formula & symmetry & system & theory & cell volume per atom [Å3/atom] & measured \\
\hline
Mo$_{3}$ZrB$_{4}$ & #25 & - & DFT-PBEsol & 10.8 & - \\
Ir$_{2}$Si$_{3}$ & #194 & - & DFT-HSE06 & 15.1 & - \\
GaB$_{2}$NP$_{2}$ & #156 & - & DFT-PBEsol & 11.7 & - \\
pyrochlore-type Sc$_{2}$Si$_{2}$O$_{7}$ & - & at a pressure of 4 GPa & MS0 & 9.1 & Sc2Si2O7 (C2/m) at ambient pressure: volume 11.47 Å³/atom (diffraction) \\
half-Heusler PtTiGe & - & at a pressure of 3 GPa & MS2 & 17.0 & - \\
Cd4S2SeTe & P3m1 & - & PET-OMat-S+D3(BJ) (machine-learned potential) & 28.3 & - \\
BiK$_{2}$Cs & #225 & - & DFT-r2SCAN & 42.5 & - \\
Zn$_{4}$PbS$_{2}$Se$_{3}$ & #160 & - & r2SCAN+rVV10 & 23.7 & - \\
PbCaSr$_{2}$Te$_{4}$ & #10 & under uniaxial strain of +0.5% in the [001] direction & DFT-HSE06 & 35.7 & - \\
PdHfGeSi & #31 & - & PET-OMat-S (machine-learned potential) & 17.6 & - \\
MgIr2In & Fm-3m & - & DFT-r2SCAN & 15.8 & - \\
NbTiLa$_{2}$Ge$_{2}$ & #115 & -1% equibiaxial strain in (001) & r2SCAN+D3(BJ)+SOC & 22.8 & - \\